HfWTi2Si4 (space group Pmm2) (P = 12 GPa) was studied in r2SCAN meta-GGA, where its length of lattice vector a equals 2.982 Å, its unit cell dimension b equals 8.107 Å, its length of lattice vector c equals 4.769 Å, its ρ equals 8.216 g cm⁻³, its average nearest-neighbor distance equals 2.581 Å and its minimum first-shell coordination distance d_min of Ti equals 2.548 Å.
Pb2H3Br (space group P-3m1) was studied in HSE06 hybrid DFT (remark: doubtful: it includes the strain energy of another functional's geometry), where its formation energy per atom equals 0.11 eV atom⁻¹.
Within DFT (PBEsol), V2OH2F2 (space group C2/c) is found to have a conduction-band effective mass of 2.08 m₀.
WMo4Al3 (space group I4/mcm) was studied in PET-MAD-S 1.6 (machine-learned potential), where its bulk modulus B equals 196 GPa.
ZrNbC2 (space group P-3m1) was studied in vdW-DF-cx, where its theoretical band gap equals 0.00 eV.
Within TM, rock-salt SnTe (space group Fm-3m) (+1.5% strain along [111], no Poisson relaxation) is found to have a reflectivity R(λ = 589 nm) of 70.85 %, a n(589 nm) of 3.128, an extinction coefficient κ (λ = 589 nm) of 5.087, a n(193 nm) of 1.286 and an extinction coefficient κ (λ = 193 nm) of 2.245. Experiment gives unstrained SnTe (rock salt, Fm-3m) a refractive index of 6.5 (300 K).
Nb3VO10 (space group P1) ((001)-plane biaxial strain: -1.6%) was studied in r2SCAN meta-GGA, where its longest Nb bond length in the first coordination shell equals 2.276 Å and its out-of-plane strain normal to (001) equals 0.975 %.
MnCu5 (space group Cmmm) was studied in MACE-MPA-0 (machine-learned potential), where its Voigt–Reuss–Hill shear modulus equals 45.80 GPa, its Young's modulus (Voigt–Reuss–Hill average) equals 122.5 GPa, its ν (Hill average) equals 0.338, its v_L (polycrystal) equals 4.751 km s⁻¹, its transverse acoustic velocity v_T in polycrystalline form equals 2.352 km s⁻¹ and its Debye temperature Θ_D from the average sound velocity equals 339.1 K.
Li2CdSiS2Se2 (space group Fmm2) was studied in r2SCAN meta-GGA, where its median photon energy of the optical transitions equals 6.721 eV.
Mo4CrAlN2 (space group P-6m2) was studied in MACE-MPA-0 (machine-learned potential) (remark: doubtful: it relaxed to a cell whose proportions differ from the given one's by over 8%), where its volume per atom equals 12.7 Å^3/atom.
TiNi3SiGe (space group P-6m2) (at 6 GPa) was studied in WC, where its theoretical band gap equals 0.00 eV.
Within r2SCAN meta-GGA, Nb6MoCo5 (space group Immm) is found to have a DOS near E_F (about ±0.4 eV) of 0.545 states/eV per atom, a spin polarization around the Fermi energy of 38.97 % and a largest local spin magnetic moment μ_spin of 1.705 Bohr magnetons.
Sc2TiN3 (space group P-3m1) was studied in DFT-LDA (remark: doubtful: it includes the strain energy of another functional's geometry), where its formation energy per atom equals -2.54 eV atom⁻¹.
Bi9Se4S2 (space group P-1) was studied in AM05 (remark: doubtful: it includes the strain energy of another functional's geometry), where its formation energy per atom equals -0.20 eV atom⁻¹.
SrCdF4 (space group Cmcm) (same cell size and shape as SrCaF4) was studied in r2SCAN meta-GGA, where its average nearest-neighbor distance equals 2.282 Å and its ⟨d⟩ from the Cd site to its 6 NNs equals 2.239 Å.
Within rVV10, In4Te2SeS (space group R3m) is found to have a formation energy per atom of -0.39 eV atom⁻¹.
W3MoSe6Te2 (space group Pmm2) was studied in r²SCAN+rVV10 (remark: doubtful), where its hole conductivity effective mass (directional harmonic mean) equals 0.597 m₀.
BaPd3Ge (space group I4mm) was studied in PET-MAD-S 1.6 (machine-learned potential), where its Voigt–Reuss–Hill shear modulus equals 23.48 GPa, its Young's modulus (Voigt–Reuss–Hill average) equals 64.78 GPa, its c11 equals 118.4 GPa, its c12 equals 57.81 GPa, its c13 equals 85.15 GPa and its c33 equals 127.7 GPa.
Within WC, Cu2InBSe4 (space group Ama2) (remark: doubtful: it includes the strain energy of another functional's geometry) is found to have a configurational energy (I-4 ordering taken as zero) of 36.32 meV per atom.
Within DFT (PBEsol), Fe3Pt2PdNi6 (space group Pmm2) (P = 2.5 GPa) is found to have a length of lattice vector a of 3.601 Å, a unit cell dimension b of 3.636 Å, a length of lattice vector c of 10.78 Å, a ρ of 11.95 g cm⁻³, an average nearest-neighbor distance of 2.507 Å and a minimum first-shell coordination distance d_min of Pt of 2.543 Å.
Within MS1, ZrPo (space group P6_3/mmc) (uniaxial strain ε = +0.5% along [1-100]) (remark: doubtful) is found to have an average Fermi velocity of 3.799 10⁵ m/s.
B2PSb (space group P3m1) was studied in r2SCAN meta-GGA, where its formation energy per atom equals 0.10 eV atom⁻¹.
C9H5N (space group P-1) (at 1 GPa) was studied in PET-OMat-S+D3(BJ) (machine-learned potential), where its minimum optical phonon frequency ω_min at the Γ point (imaginary modes negative) equals 49.84 cm^-1.
Within DFT-LDA, MgCdGe (space group F-43m) is found to have a v_L (polycrystal) of 4.060 km s⁻¹, a transverse acoustic velocity v_T in polycrystalline form of 2.052 km s⁻¹ and a Debye temperature Θ_D from the average sound velocity of 248.3 K.
Within bond-order (force field), SC16 GaAs is found to have a volume per atom of 20.7 Å^3/atom. In the lab, GaAs (F-43m) shows a volume of 22.59 Å³/atom (diffraction).
Within MS-PBEl, Sc2HfNiCu2Al3 (space group Amm2) (+3.6% biaxial (001) strain at constant perpendicular cell length) is found to have a DOS near E_F (about ±0.2 eV) of 0.626 states/eV per atom.
Within r2SCAN meta-GGA, Au4Sc4TeSe7 (space group Pm) is found to have a conduction-band effective mass of 0.80 m₀.
TiCo8 (space group I4/mmm) (uniaxial strain ε = -0.8% along [001]) was studied in MEAM (force field), where its volume per atom equals 11.3 Å^3/atom.
Mg2Co2Sn (space group P4/mbm) was studied in HSE06 hybrid DFT (remark: doubtful: it relaxed to a cell whose proportions differ from the given one's by over 8%), where its DOS near E_F (about ±0.2 eV) equals 0.314 states/eV per atom, its spin polarization around the Fermi energy equals -25.84 % and its largest local spin magnetic moment μ_spin equals 2.031 Bohr magnetons.
TaW3NiSi7 (space group Pmm2) was studied in DFT (PBEsol), where its DOS near E_F (about ±0.4 eV) equals 0.514 states/eV per atom.
Sr2CaPBi (space group P4/mmm) (P = 3 GPa) was studied in HSE06 hybrid DFT, where its volume per atom equals 33.3 Å^3/atom.
Within HSE06 hybrid DFT, cubic LuCu5 (same cell size and shape as UCu5) is found to have a DOS near E_F (about ±0.2 eV) of 0.444 states/eV per atom.